C6H3I3 (P212121): theory against experiment

Volume: calculated: rev-vdW-DF2 18.76 Å³/atom; r²SCAN+rVV10 18.3 Å³/atom; r²SCAN+D3(BJ) 18.72 Å³/atom; HSE06+D3 19.93 Å³/atom; PET-MAD-S 1.6+D3(BJ) (machine-learned potential) 18.46 Å³/atom; rVV10 18.19 Å³/atom | expt.: 18.62 Å³/atom (161 K, diffraction)